Computed values

Task: estimate the HSE06 result for cubic scandium nitride.
Answer: calculated least direct gap 2.00 eV
In experiments on it, the smallest direct gap is 2.1 eV (rock-salt).

Q: What does r²SCAN0 give for barium hydride (#62)?
A: The calculated least direct gap is 5.44 eV.

Task: estimate the r²SCANh result for ZnSb2O6 (P42/mnm).
Answer: calculated least direct gap 2.71 eV
Measurements on ZnSb2O6 (P42/mnm) find a band gap of 3.31 eV (single crystal, 295 K, UV-vis absorption edge).

Task: estimate the PBEsol-1/2 result for wurtzite zinc sulfide (#186) (on the r2SCAN structure).
Answer: calculated least direct gap 4.03 eV
When ZnS (P63mc) is measured, the band gap is 3.91 eV (2H, 2 K, gap at Gamma).

Task: estimate the PBE0 result for LuCd4O(BO3)3 (Cm) (on the r2SCAN structure).
Answer: calculated least direct gap 4.60 eV

Task: estimate the CAM-B3LYP result for InSb2Se4Br (C2/m) (on the r2SCAN+rVV10 structure).
Answer: calculated least direct gap 4.01 eV
Measurements on it find a band gap of 1.35 eV (UV-vis diffuse reflectance).

Task: estimate the r²SCAN0 result for strontium selenate (#14) (on the r2SCAN structure).
Answer: calculated least direct gap 7.16 eV

Task: estimate the BLYP result for BaZnP2O7 (P-1).
Answer: calculated least direct gap 4.29 eV

Q: What does B3LYP give for potassium nonahydridorhenate (#189) (on the r2SCAN structure)?
A: The calculated least direct gap is 6.93 eV.

Task: estimate the HSE06+D3 result for olivine S₄Tm₂Zn (remark: 4f levels left out).
Answer: calculated least direct gap 3.29 eV
As measured, S4Tm2Zn (Pnma) has a band gap of 3.6 eV (olivine type).

Q: What does B3LYP give for 3C-silicon carbide (#216)?
A: The calculated least direct gap is 6.34 eV.
When it is measured, the smallest direct gap is 6.0 eV (3C, 298 K).

Q: What does HISS give for corundum-type Mg4Ta2O9 (P-3c1) (on the r2SCAN structure)?
A: The calculated least direct gap is 6.85 eV.

Q: What does HISS give for demicheleite-(Br) (bismuth sulfobromide) (on the r2SCAN+rVV10 structure)?
A: The calculated least direct gap is 3.13 eV.
As measured, BiSBr (Pnma) has a smallest direct gap of 1.97 eV (nanostructure, diffuse reflectance).

Q: What does G0W0 from HSE06 give for γ-silicon nitride (#227) (on the r2SCAN structure)?
A: The calculated least direct gap is 5.80 eV.
Measurements on it find a band gap of 5.05 eV.

Q: What does optB88-vdW give for Br₂Hg₃Se₂ (#12)?
A: The calculated least direct gap is 1.21 eV.
When Br2Hg3Se2 (C2/m) is measured, the band gap is 2.22 eV (direct).

Q: What does HSE06+D3 give for α-ferric oxide (#167)?
A: The calculated least direct gap is 3.44 eV.
As measured, it has a smallest direct gap of 2.58 eV (corundum, photoelectrochemical spectral response).

Q: What does BLYP give for Cs2W3O9(TeO3) (P63)?
A: The calculated least direct gap is 2.91 eV.

Task: estimate the HSE06 result for CuK₂NbS₄ (#70) (on the r2SCAN+rVV10 structure).
Answer: calculated least direct gap 3.20 eV

Q: What does BLYP give for lithium perchlorate (#62)?
A: The calculated least direct gap is 5.47 eV.

Q: What does B3LYP give for B1 rubidium fluoride?
A: The calculated least direct gap is 7.74 eV.
In experiments on it, the band gap is 10.3 eV (NaCl structure).

Q: What does r²SCANh give for RbBa2P5O15 (Pc)?
A: The calculated least direct gap is 6.96 eV.

Q: What does PBE0 give for Gd2CuO4 (I4/mmm)?
A: The calculated least direct gap is 3.82 eV.

Q: What does PBEsol give for cubic cesium lead chloride (#221)?
A: The calculated least direct gap is 1.83 eV.

Task: estimate the r²SCAN0 result for Bi₂I₄O₁₃ (#19) (on the r2SCAN structure).
Answer: calculated least direct gap 5.47 eV